Computed values

* PbVO2(SeO3)F in Pbca: DFT-PBEsol formation energy -1.75 eV per atom
* zircon GdVO$_{4}$: vdW-DF2 (remark: in its own antiferromagnetic order) magnetic moment 0.00 μB per atom
* perovskite RbCoF$_{3}$, on the r2SCAN+D3 structure: PBEsol+U (remark: on the structure from r²SCAN+D3, of the electrons alone, at long wavelengths) refractive index 1.64, birefringence 0.000; vs measured: refractive index 1.511 (at 589 nm)
* chalcopyrite AgGaS$_{2}$ in I$\bar{4}$2d: PBE+D3 formation energy -0.52 eV per atom; vs measured: formation enthalpy -302.8 kJ/mol (298 K, EMF)
* inverse spinel CoGa$_{2}$O$_{4}$ in Imma: DFT-r2SCAN lattice constant a 5.771 Å, lattice constant b 5.925 Å, lattice constant c 8.363 Å
* EuGe2-type SrGe$_{2}$: optB86b-vdW lattice constant a 4.136 Å, lattice constant c 5.104 Å; vs measured: a = 4.104, c = 5.165 Å (diffraction)
* Ca$_{3}$Al$_{2}$Si$_{3}$O$_{12}$ in Ia$\bar{3}$d: DFT-PBEsol lattice constant a 11.839 Å; vs measured: a = 11.851 Å (garnet, 298 K, X-ray diffraction)
* Ca$_{5}$(BO$_{3}$)$_{3}$F in Cm: BEEF-vdW volume 13.1 Å³ per atom; vs measured: volume 12.59 Å³/atom (diffraction)